Within r2SCAN meta-GGA, Zr5N4 in P-3m1 is found to have a V/N of 13.5 Å³ per atom. GaMg2Pt2 in Immm, No. 71 was studied in r2SCAN meta-GGA, where its V/N equals 17.3 Å³ per atom. When BaThO3 (Pm-3m) is measured, the volume is 17.98 Å³/atom (diffraction). cubic perovskite barium thorium oxide was studied in r2SCAN meta-GGA, where its V/N equals 19.1 Å³ per atom. Within r2SCAN meta-GGA, ThMn2Co3 in P6/mmm is found to have a V/N of 15.2 Å³ per atom. Hg24ReSe32Zn7 in I-42m, No. 121 was studied in r²SCAN+rVV10, where its V/N equals 27.3 Å³ per atom. Co24Fe7Pd in Pm-3m, No. 221 was studied in r2SCAN meta-GGA, where its V/N equals 11.2 Å³ per atom. Within r2SCAN meta-GGA, CuZnAuSiSe2S2 in P21 is found to have a V/N of 21.2 Å³ per atom. As3Be2PSn2 in C2, No. 5 was studied in r2SCAN meta-GGA, where its V/N equals 21.6 Å³ per atom.